DFT results

orthorhombic TiNbRh4Al2 in Pmm2 was studied in DFT (r2SCAN), where its formation energy per atom equals -0.7 eV atom⁻¹.

Within MACE-MPA-0 (machine-learned potential), Heusler NbCo2Al in Fm-3m (biaxially strained by +1.6% in the (001) plane) is found to have an energy difference ΔE with respect to the unstrained lattice of 3.257 meV per atom and an avg. in-plane stress (+ = tension) of 2.622 GPa.

cubic platinum pernitride in Pa-3 (uniaxial ε_[001] = +1.5%, ε_⊥ = 0) was studied in DFT-PBEsol (remark: without LO-TO splitting), where its maximum zone-center phonon frequency (no LO-TO splitting) equals 901 cm-1. In the lab, unstrained PtN2 (Pa-3) shows a highest zone-centre phonon of 891 cm⁻¹ (Raman).

Within DFT (r2SCAN), rhombohedral Ga2Al3P3As2 in R3m (biaxially strained by +1% in the (0001) plane) is found to have an energy difference ΔE with respect to the unstrained lattice of 2.499 meV per atom and an avg. in-plane stress (+ = tension) of 1.844 GPa.

monoclinic Sn3As2P in C2/m was studied in r2SCAN+rVV10, where its hole conductivity effective mass (directional harmonic mean) equals 0.177 m₀, its max. Γ phonon freq. (computed cell) equals 303.4 cm-1 and its ΔE_mix vs. C2/m SnP and C2/m SnAs equals 2.443 meV per atom.

tetragonal ScRuCoP2 in I-4m2 was studied in DFT-PBEsol, where its ρ(300 K) equals 19 micro-ohm cm.

Ni4MnCu3 in Fmm2 was studied in AM05 (remark: doubtful: it includes the strain energy of another functional's geometry), where its ΔE_mix vs. Pmmn NiCu and Pmmn NiMn equals 18.24 meV per atom.

monoclinic molybdenum trifluoride in C2/m was studied in hybrid DFT (HSE06), where its theoretical VBM–CBM gap equals 1.3 eV.

Within vdW-DF2, tetragonal Nb4Co4Ga2BiSb in I-4 is found to have a hole conductivity effective mass (directional harmonic mean) of 0.603 m₀.

As4Te4SeS in P2/m was studied in MACE-MPA-0+D3(BJ) (machine-learned potential), where its bulk modulus B equals 25 GPa.

Within SOGGA, monoclinic Pt2AgAu in P2/m is found to have a lowest q = 0 optical phonon frequency ν_opt (minus sign if imaginary) of 75.25 cm-1.

tetragonal barium metatantalate in P4/mmm (lattice fixed to that of SrTa2O6) was studied in r2SCANh, where its theoretical VBM–CBM gap equals 3.6 eV. In the lab, unstrained BaTa2O6 (orthorhombic) shows a band gap of 4.1 eV.